DFT results

formula	space group	case	method	remark	formation energy [eV/atom]	experiment
IrNiGeSi	Pmn21	-	PET-OMat-S (machine-learned potential)	-	-0.47	-
ZrTi3GaAl3	Pm	-	AM05	doubtful: it includes the strain energy of another functional's geometry	-0.43	-
Y2TaNbO8	C2	-	SevenNet-0 (machine-learned potential)	-	-3.21	-
Si4GeSn3	P2	-	PET-MAD-S 1.6 (machine-learned potential)	-	0.14	-
CdZnSeTe	P3m1	-	SevenNet-l3i5 (machine-learned potential)	-	-0.50	-
Ni4Bi3AsP4	P1	-	r2SCAN	doubtful: it includes the strain energy of another functional's geometry	-0.10	-
SnSi2Ge	Fmm2	-	PBEsol	-	0.17	-
ullmannite-type NiSbSe	-	-	PBEsol	-	-0.35	-
Ga3SeS2	C2/m	2D sheet, 1L	SevenNet-l3i5+D3(BJ) (machine-learned potential)	-	-0.62	-
HfTiNbN3	I4mm	-	PBE	doubtful: it includes the strain energy of another functional's geometry	-1.59	-
NaLi3H4	Pm-3m	-	LDA	doubtful: it includes the strain energy of another functional's geometry	-0.43	-
In3GaTe3Se	Immm	-	r2SCAN	-	-0.37	-
Ti2AgIn	P4mm	-	RPBE	doubtful: it includes the strain energy of another functional's geometry	0.08	-
Fe3Ni2	R-3m	-	PBEsol	-	0.06	-
In5P4As	I-4m2	-	MACE-MPA-0 (machine-learned potential)	-	-0.23	-
WMo2Si6	Immm	-	PBEsol	-	-0.55	-
GeBiSbTe4	Cm	2D sheet, 1L	LDA	doubtful: it includes the strain energy of another functional's geometry	-0.08	-
α-Al2O3	-	-	PBEsol	-	-3.10	formation enthalpy -3.472 eV/atom (corundum)
PbGe	F-43m	-	PBE	-	0.25	-
SrCa3Al6O13	R3m	-	SevenNet-l3i5 (machine-learned potential)	-	-3.04	-
SnPbGe2	Pm	-	PBEsol	-	0.19	-
TiCu	P-6m2	-	PBE	doubtful: it includes the strain energy of another functional's geometry	0.12	TiCu (P4/nmm): formation enthalpy -19.2 kJ/mol, or -0.0995 eV/atom (powder, high-temperature calorimetry)
GeSc2TeS3	Imm2	-	MACE-MPA-0 (machine-learned potential)	-	-1.12	-
rock-salt BaSe	-	-	PBE+D3	doubtful: it includes the strain energy of another functional's geometry	-2.08	formation enthalpy -89 kcal/mol, or -1.93 eV/atom (298.15 K)